Simulation summary

With r2SCAN+rVV10, we obtain for rhombohedral GeBi2Se4 (R-3m, #166) (external pressure of 0.5 GPa) a V/N of 26.7 Å^3/atom.

With GGA-PBEsol, we obtain for monoclinic nickel diphosphide a computed lowest direct band-gap energy E_dir of 0.267 eV. When it is measured, the band gap is 0.73 eV (optical absorption edge at room temperature).

Calculations on tetragonal TiCuGeSi (P4/nmm, #129) with HSE06 yield a computed electronic band gap of 0.00 eV.

Calculations on Sc2TiZn6 (P6/mmm) with rVV10 yield an electronic DOS in a window of about ±0.2 eV centered on the Fermi energy of 0.742 states/eV per atom, a spin polarisation in the vicinity of the Fermi level of -12.76 % and a maximum site-projected spin moment of 0.386 μ_B.